As measured, LiYF4 (I41/a) has a band gap of 10.0 eV (scheelite). Calculations on LiYF4 (I41/a) (on the r2SCAN structure) with an optimally tuned hybrid with spin-orbit coupling yield a calculated band-gap energy of 13.44 eV.
In experiments on Gd2O3 (Ia-3), the band gap is 5.3 eV (approximate). With HISS, we obtain for cubic gadolinium oxide (single point on the r2SCAN geometry) a calculated band-gap energy of 5.88 eV.
Measurements on PbVO3Cl (Pnma) find a band gap of 2.25 eV (powder, diffuse reflectance). With B3LYP, we obtain for PbVO3Cl (Pnma, orthorhombic) a calculated band-gap energy of 3.87 eV.
With G₀W₀@r2SCAN, plus r2SCAN's shift by spin-orbit coupling, we obtain for orthorhombic cesium lead bromide (structure from r2SCAN with the rVV10 vdW correction) a calculated band-gap energy of 2.56 eV.
Experimentally, Hf3N4 (I-43d) has a band gap of 2.05 eV (soft X-ray absorption and emission spectroscopy). Calculations on cubic Hf3N4 (I-43d) with HSEsol yield a calculated band-gap energy of 1.90 eV.
Calculations on molybdenum diiodide (Cmce, orthorhombic) with HSE06 (remark: it relaxed far from the starting structure) yield a calculated band-gap energy of 2.65 eV.
With r2SCAN+D3, we obtain for Ba3MgSb2O9 (P63/mmc) a calculated band-gap energy of 3.89 eV.
Experiment gives MnNiSb (F-43m) a band gap of 0 eV (C1_b half-Heusler, metallic, no gap). With BEEF-vdW, we obtain for half-Heusler MnNiSb (F-43m) a calculated band-gap energy of 0.00 eV.